Simulation summary

LDA run on trigonal ScGe2SbS5 (P3m1) finished: directionally averaged hole effective mass (harmonic mean) = 1.294 m0
PBE run on YCr4As2 (Pnnm) finished: unit cell dimension a = 6.821 Å, lattice parameter b = 7.662 Å, cell length c = 4.005 Å
r2SCAN run on hexagonal WMo2C3 (P-6m2) finished: unit cell dimension a = 2.915 Å, cell length c = 8.483 Å, crystallographic density D_x = 10.95 g/cm³, average nearest-neighbour interatomic distance = 2.198 Å, shortest C–neighbor distance in the first coordination shell = 2.196 Å, longest C bond length in the first coordination shell = 2.199 Å
PBE run on monoclinic Co2GeSi (P21) finished: unit cell dimension a = 4.535 Å, lattice parameter b = 4.537 Å, cell length c = 4.550 Å, crystallographic density D_x = 7.752 g/cm³, average nearest-neighbour interatomic distance = 2.345 Å, conventional unit-cell parameter β = 90.61 deg
PBEsol run on Ru2Co2Zn2SiGe (P-4m2) (remark: doubtful) finished: N(E) within ~0.2 eV of E_F = 0.391 states/eV per atom
MEAM (force field) run on L10 PtFe (P4/mmm), under biaxial strain of -1.5% in the (110) plane (remark: not the ground state) finished: volume per atom = 13.2 Å³ per atom; vs experiment: unstrained PtFe (P4/mmm): volume 13.80 Å³/atom (diffraction)
PBEsol run on TiMo3Co8 (P-4m2) finished: volume per atom = 11.7 Å³ per atom
HSE06@PBE run on trigonal AlInGa2O6 (P-3m1), under biaxial strain of -1.5% in the (10-10) plane (remark: doubtful: the step to a band edge, which was taken from another method's bands, may not hold here) finished: calculated band gap = 3.66 eV